First-principles data

According to MACE-MPA-0+D3(BJ) (machine-learned potential), Sb4S3Te3 (R3m) has a formation energy from the elements of -0.25 eV atom⁻¹.
According to GFN1-xTB (tight binding), SiSn (F-43m) has a volume of 27.5 A^3/atom.
At the GGA-PBEsol level, CdZnTe2 (P-4m2) shows an electron effective mass of 0.07 m₀.
At the PBE+D4 level, Rb3K3Ag2O2 (P4mm) shows a formation energy from the elements of -0.48 eV atom⁻¹.
According to GGA-PBE, Re3B (Cmcm) has a density of states within about 0.2 eV of the Fermi energy of 0.548 states/eV per atom.
At the GGA-PBE level, ScTaB4 (Pmmm) (-1.5% biaxial (001) strain at constant perpendicular cell length) shows a mean nearest-neighbour distance of 1.991 Å, a shortest B–neighbor distance in the first coordination shell of 1.769 Å and a largest B–ligand distance in the first coordination shell of 1.808 Å.
When Pt3Sn (Pm-3m) is measured, the melting point is 1406 °C (approximate, congruent, thermal analysis). At the r2SCAN meta-GGA level, L12 Pt3Sn (Pm-3m) shows a density of states within about 0.2 eV of the Fermi energy of 0.281 states/eV per atom, an average electron speed at the Fermi level of 3.243 10⁵ m/s and a temperature of fusion (T_fus) of 1254 K.
According to r2SCAN+D3(BJ), rock salt GaN has an energy difference ΔE with respect to the wurtzite phase of 377.0 meV per atom.
According to GGA-PBE, an isolated sheet of Si2AsP (ε_biax = +2% in plane) (remark: doubtful) has a conduction band minimum below the vacuum level of 4.09 eV.
At the optB88-vdW level, FeNiH4 (Cmmm) shows a density of states within about 0.2 eV of the Fermi energy of 0.553 states/eV per atom, a spin polarization ratio near the Fermi energy of -67.00 % and a largest single-site spin moment (m_max) of 2.201 μ_B.
According to GGA-PBE, Ta5Nb5Si6 (I-4) ((001) in-plane biaxial strain of +1.6%) has a strain component in the direction normal to (001) of -1.137 %.
According to GFN1-xTB (tight binding), tistarite (Ti2O3) (+2% biaxial (10-10) strain at constant perpendicular cell length) has a density of states within about 0.2 eV of the Fermi energy of 1.960 states/eV per atom, an energy relative to the unstrained structure of 8.660 meV per atom and a mean biaxial stress (tension positive) of 5.686 GPa.
According to HSE06@PBE, Ca3PbF8 (Cmmm) (-3% biaxial strain in the (001) plane) has a calculated lowest direct band-gap energy E_dir of 6.569 eV.
When BN (hexagonal (h-BN), P63/mmc) is measured, the smallest direct gap is 6.45 eV (film, doped, 300 K, photocurrent excitation spectroscopy). According to GW (G0W0@PBE), BN (F-43m) (+2% biaxial strain in the (001) plane) has a calculated lowest direct band-gap energy E_dir of 10.48 eV.
At the DFT-LDA level, InGaSe2 (P-3m1) shows an electron effective mass of 0.07 m₀.
Measurements on unstrained Si3N4 (amorphous) find a band gap of 5.0 eV (approximate value). According to HSE06 hybrid DFT, beta-Si3N4 (P6_3/m) ((0001) in-plane biaxial strain of -1.6%) has a calculated energy gap of 5.47 eV.
At the PET-MAD-S 1.6 (machine-learned potential) level, HfMoSe5 (I4mm) shows a lowest optical phonon frequency at Γ (imaginary shown as negative) of -47.13 1/cm.
According to MACE-MPA-0 (machine-learned potential), FePt4Co3 (P-4m2) ((001) in-plane biaxial strain of -0.75%) has an energy relative to the unstrained structure of 1.493 meV per atom and a mean biaxial stress (tension positive) of -2.374 GPa.
At the rVV10 level, SnGeS2 (Pmc2_1) shows a calculated energy gap of 1.03 eV.
At the GGA-PBEsol level, an isolated sheet of MgPbO2 (ε_biax = -1.5% in plane) (remark: doubtful) shows an ionization potential of 4.14 eV.
At the SevenNet-0+D3(BJ) (machine-learned potential) level, Li2PbGeSe4 (I-4) shows a volume of 26.6 A^3/atom.
According to rev-vdW-DF2, WMoSe2Te2 (P3m1) (ε_[11-20] = -0.75%, uniaxial) has an average transverse strain of 0.147 %.
At the MS2 level, a sheet of CoTe2 (+2% biaxial strain in its plane) shows a workfunction of 5.29 eV.
According to PW91, GeSi3O8 (P-4) ((001) in-plane biaxial strain of +1.5%) has a calculated lowest direct band-gap energy E_dir of 5.035 eV.